{"formula": "CrTaC2", "sg": "R-3m", "case": "Mn substituting for Cr, 14.3% Mn", "xc": "WC", "electronic DOS in a window of about ±0.4 eV centered on the Fermi energy [states/eV per atom]": 0.546, "spin polarisation of the electronic states near the Fermi level [%]": 27.01, "net magnetic moment of the simulation cell (spin only) [μB]": 11.16, "maximum local spin moment [μB]": 2.022}
{"formula": "Fe11Co", "sg": "P-6m2", "case": "Al-for-Fe substitution (site 6 of 6), 2.27% Al", "xc": "DFT-PBEsol", "remark": "doubtful", "electronic DOS in a window of about ±0.4 eV centered on the Fermi energy [states/eV per atom]": 1.201, "spin polarisation of the electronic states near the Fermi level [%]": 2.51, "net magnetic moment of the simulation cell (spin only) [μB]": 8.171, "maximum local spin moment [μB]": 1.415}
{"formula": "ZrPtSe2Te2", "sg": "P-3m1", "xc": "DFT-PBEsol", "electronic DOS in a window of about ±0.4 eV centered on the Fermi energy [states/eV per atom]": 0.324}
{"formula": "SrInB2O6", "sg": "R-3", "case": "Sn-for-In substitution, 1 in 4", "xc": "DFT-PBEsol", "electronic DOS in a window of about ±0.4 eV centered on the Fermi energy [states/eV per atom]": 0.440}
{"formula": "Sr3ZrFe2O9", "sg": "P-3m1", "xc": "DFT (LDA)", "electronic DOS in a window of about ±0.4 eV centered on the Fermi energy [states/eV per atom]": 0.296, "spin polarisation of the electronic states near the Fermi level [%]": -18.87, "maximum local spin moment [μB]": 2.557}
{"formula": "orthorhombic MnAl6", "case": "W-for-Mn substitution, 1 in 4", "xc": "optPBE-vdW", "electronic DOS in a window of about ±0.4 eV centered on the Fermi energy [states/eV per atom]": 0.380}
{"formula": "Sc2Ti2Sn2O", "sg": "I4/mmm", "case": "F-for-O substitution, 1 in 5", "xc": "vdW-DF-C09", "electronic DOS in a window of about ±0.4 eV centered on the Fermi energy [states/eV per atom]": 0.893}
{"formula": "PdNi5PtGe4", "sg": "P3m1", "xc": "BEEF-vdW", "electronic DOS in a window of about ±0.4 eV centered on the Fermi energy [states/eV per atom]": 0.540}
{"formula": "Zr2Ta2AlC3", "sg": "P3m1", "case": "neutral Al vacancy (next to 6 Al and 6 Zr), 48-atom cell", "xc": "DFT-PBEsol", "electronic DOS in a window of about ±0.4 eV centered on the Fermi energy [states/eV per atom]": 0.417}
{"formula": "Ta2NbIn2Se6", "sg": "C2", "case": "Pb-for-Ta substitution, 1 in 6", "xc": "r2SCAN+rVV10", "electronic DOS in a window of about ±0.4 eV centered on the Fermi energy [states/eV per atom]": 0.256}
{"formula": "Ta15PbW16", "sg": "I4mm", "xc": "DFT-r2SCAN", "electronic DOS in a window of about ±0.4 eV centered on the Fermi energy [states/eV per atom]": 0.669}
{"formula": "Mn5O8", "sg": "R-3m", "xc": "MS-PBEl", "electronic DOS in a window of about ±0.4 eV centered on the Fermi energy [states/eV per atom]": 0.283, "spin polarisation of the electronic states near the Fermi level [%]": -35.90, "maximum local spin moment [μB]": 3.897, "observed": "Mn5O8 (C2/m): ordered moment = 2.4 μB (for Mn, 9 K, neutron powder diffraction)"}
{"formula": "Mg2Si", "sg": "Pnma", "xc": "DFT-r2SCAN", "electronic DOS in a window of about ±0.4 eV centered on the Fermi energy [states/eV per atom]": 0.169}
{"formula": "Co11Pb3Si2", "sg": "P4/mmm", "xc": "DFT-r2SCAN", "electronic DOS in a window of about ±0.4 eV centered on the Fermi energy [states/eV per atom]": 0.623, "spin polarisation of the electronic states near the Fermi level [%]": -45.61, "maximum local spin moment [μB]": 2.010}
{"formula": "Sn4Si4C5Ge3", "sg": "P1", "case": "Al-for-Si substitution (site 2 of 4), 1 in 8", "xc": "DFT-PBEsol", "electronic DOS in a window of about ±0.4 eV centered on the Fermi energy [states/eV per atom]": 0.128}
{"formula": "Pd8SbTe2", "sg": "C2/m", "xc": "DFT-PBEsol", "electronic DOS in a window of about ±0.4 eV centered on the Fermi energy [states/eV per atom]": 0.457}
{"formula": "Sc2Pd8Te", "sg": "P4/mmm", "case": "neutral Pd-on-Sc antisite defect, 33-atom cell", "xc": "DFT-r2SCAN", "electronic DOS in a window of about ±0.4 eV centered on the Fermi energy [states/eV per atom]": 0.437}
{"formula": "L12 TiAl3", "case": "Pt-for-Ti substitution, 1 in 8", "xc": "DFT-PBEsol", "electronic DOS in a window of about ±0.4 eV centered on the Fermi energy [states/eV per atom]": 0.482}
{"formula": "SrRuCuO5", "sg": "C2/c", "case": "neutral Cu vacancy, 32-atom cell", "xc": "optPBE-vdW", "electronic DOS in a window of about ±0.4 eV centered on the Fermi energy [states/eV per atom]": 0.626}
{"formula": "PdBiAs", "sg": "P213", "xc": "r2SCAN+SOC", "electronic DOS in a window of about ±0.4 eV centered on the Fermi energy [states/eV per atom]": 0.385}
{"formula": "Ti2Ta2Ru3Cu", "sg": "R3m", "case": "Pt-for-Cu substitution, 1 in 4", "xc": "DFT-PBEsol", "electronic DOS in a window of about ±0.4 eV centered on the Fermi energy [states/eV per atom]": 0.819}
{"formula": "HfRuSb", "sg": "F-43m", "case": "neutral Hf-on-Sb antisite defect, 24-atom cell", "xc": "SOGGA", "electronic DOS in a window of about ±0.4 eV centered on the Fermi energy [states/eV per atom]": 0.831}
{"formula": "C15 TaCo2", "sg": "Fd-3m", "case": "Sb-for-Co substitution, 1 in 16", "xc": "HSEsol", "electronic DOS in a window of about ±0.4 eV centered on the Fermi energy [states/eV per atom]": 0.452, "spin polarisation of the electronic states near the Fermi level [%]": 14.80, "net magnetic moment of the simulation cell (spin only) [μB]": 33.85, "maximum local spin moment [μB]": 2.290}
{"formula": "Y5AgSe3S", "sg": "Cm", "xc": "DFT-r2SCAN", "electronic DOS in a window of about ±0.4 eV centered on the Fermi energy [states/eV per atom]": 0.467, "alloy formation enthalpy from the C2/m parent compounds Y5AgSe4 and Y5AgS4 [meV atom⁻¹]": 3.929}